Computed values

orthorhombic WVO4 (space group Cmmm), -2.4% strain applied along the [100] axis
functional: DFT (PBE)
total magnetic moment per atom: 0.36 μ_B/atom

Ba2CuWO6 (space group I4/mmm)
functional: DFT (PBEsol)
total magnetic moment per atom: 0.09 μ_B/atom

hexagonal Gd2Zn6Ge3 (space group P-62m)
functional: PBE+U
total magnetic moment per atom: 0.00 μ_B/atom

monoclinic Fe2PtNi (space group P2/m), -1.5% strain applied along the [010] axis
functional: DFT (PBE)
total magnetic moment per atom: 1.60 μ_B/atom

orthorhombic Sr2Lu2MnO6 (space group Cmce)
functional: PBE+U
total magnetic moment per atom: 0.41 μ_B/atom

hexagonal GdZn2 (space group P6/mmm), at p = 3 GPa
functional: DFT (PBEsol)
total magnetic moment per atom: 2.47 μ_B/atom

tetragonal Ti4Co5Ni (space group P4/mmm), +2.4% strain applied along the [100] axis
functional: DFT (PBE)
remark: doubtful: the run may have ended in a false, metastable or unconverged electronic or spin state
total magnetic moment per atom: 0.15 μ_B/atom

orthorhombic iron antimonate (space group F222), +2.4% biaxial strain parallel to (100)
functional: DFT (r2SCAN)
total magnetic moment per atom: 0.00 μ_B/atom

tetragonal Cu2MnHfF8 (space group I-4)
functional: DFT (r2SCAN)
total magnetic moment per atom: 0.42 μ_B/atom

FeCo4 (space group I4/mmm)
functional: LAK
total magnetic moment per atom: 1.99 μ_B/atom
measured: Fe0.2Co0.8 (alloy): saturation moment per atom = 1.95 μB

cubic BaFeO3 (space group Pm-3m), +0.5% biaxial strain parallel to (001)
functional: DFT (PBE)
total magnetic moment per atom: 0.70 μ_B/atom
measured: unstrained BaFeO3 (cubic perovskite, Pm-3m): saturation moment per atom = 0.7 μB (powder, in a saturating field, magnetisation)

cubic ZnCuMn4O8 (space group F-43m)
functional: DFT (PBEsol)
total magnetic moment per atom: 0.64 μ_B/atom

SrFe2HfO6 (space group R3), +3% biaxial strain in the (0001) plane, other dimensions held
functional: optB88-vdW
total magnetic moment per atom: 0.00 μ_B/atom

hexagonal Nb3Co3Ge2Si (space group P-62m)
functional: DFT (PBE)
remark: doubtful
total magnetic moment per atom: 0.16 μ_B/atom

orthorhombic MoTi2VO8 (space group Cmm2)
functional: DFT (PBE)
total magnetic moment per atom: 0.25 μ_B/atom

Ta4Cr3Mn5 (space group P-6m2)
functional: DFT (PBE)
total magnetic moment per atom: 0.39 μ_B/atom

GdAgGe (space group P-62m), +0.8% biaxial strain in the (0001) plane
functional: DFT (LDA)
total magnetic moment per atom: 2.34 μ_B/atom

tetragonal Ti2CoCu (space group P4mm)
functional: AM05
total magnetic moment per atom: 0.10 μ_B/atom

trigonal LiCrPBr (space group P3m1), +3% biaxial strain parallel to (0001)
functional: DFT (PBE)
total magnetic moment per atom: 0.75 μ_B/atom

rhombohedral Mn2STe (space group R-3m)
functional: DFT (r2SCAN)
remark: not the ground state
total magnetic moment per atom: 2.35 μ_B/atom

monoclinic Fe3Co3Pd2Ni4 (space group Cm), +3.6% strain applied along the [100] axis
functional: DFT (PBEsol)
total magnetic moment per atom: 1.36 μ_B/atom

CoCO3 (space group R-3c), +3% uniaxial strain along [0001], other dimensions held
functional: DFT (PBE)
total magnetic moment per atom: 0.00 μ_B/atom

GdTi2F11 (space group Ibam)
functional: PBE+U
total magnetic moment per atom: 0.50 μ_B/atom

tetragonal Mg2Co3Pt3C2 (space group P-4m2)
functional: SCAN
total magnetic moment per atom: 0.50 μ_B/atom

orthorhombic sodium iron trifluoride (space group Cmcm), alternating spin-up and spin-down (110) planes
functional: DFT (r2SCAN)
total magnetic moment per atom: 0.00 μ_B/atom

B2 iron monoaluminide
functional: DFT (r2SCAN)
total magnetic moment per atom: 1.01 μ_B/atom

trigonal CoNiIn (space group P3m1), (0001) biaxial strain, ε_∥ = +3%, ε_⊥ = 0
functional: DFT (LDA)
total magnetic moment per atom: 0.40 μ_B/atom

tetragonal LiMnF4 (space group I4_1/amd)
functional: DFT (PBE)
remark: not the ground state
total magnetic moment per atom: 0.67 μ_B/atom

rhombohedral Ti3WCo8 (space group R3m)
functional: MS2
total magnetic moment per atom: 0.69 μ_B/atom

CrNbVN3 (space group P-62m)
functional: DFT (PBEsol)
total magnetic moment per atom: 0.17 μ_B/atom

Pb2FeNbO6 (space group P4/mmm)
functional: revTPSS
total magnetic moment per atom: 0.39 μ_B/atom

tetragonal Co4NiAl5 (space group P4/m), -3.6% biaxial strain parallel to (001)
functional: PW91
total magnetic moment per atom: 0.00 μ_B/atom